Simulation summary

Compound, Symmetry, Case, expt., Theory, Remark, Result
Ba8Sn4S15, Pca21, -, -, PBE, -, formation energy per atom -1.49 eV atom⁻¹
1T-zirconium(IV) sulfide, -, -, formation enthalpy -135.3 kcal/mol (298 K), PBE, -, formation energy per atom -1.57 eV atom⁻¹
cubic perovskite cesium tin trichloride, -, geometry: r2SCAN-rVV10, "band gap 2.83 eV (cubic perovskite, powder, 300 K, UV-visible diffuse reflectance)", DD-RSH-CAM with spin-orbit coupling, -, calculated energy gap 1.20 eV
CeNiC2, Amm2, -, -, revPBE, in its own antiferromagnetic order, net magnetic moment μ 0.00 μB/atom
marcasite-type osmium diantimonide, -, -, volume 20.95 Å³/atom (diffraction), MS2, -, volume 21.3 Å³ per atom
post-perovskite CaPtO3, -, -, -, PBE, -, K_0 147 GPa
La5Si3, I4/mcm, -, "a = 7.953, c = 14.04 Å (Cr5B3 type)", PBEsol, -, lattice parameter a 7.925 Å; unit-cell edge length c 13.550 Å
pyrite-type manganese disulfide, -, -, -, OFR2, -, calculated direct band gap 0.63 eV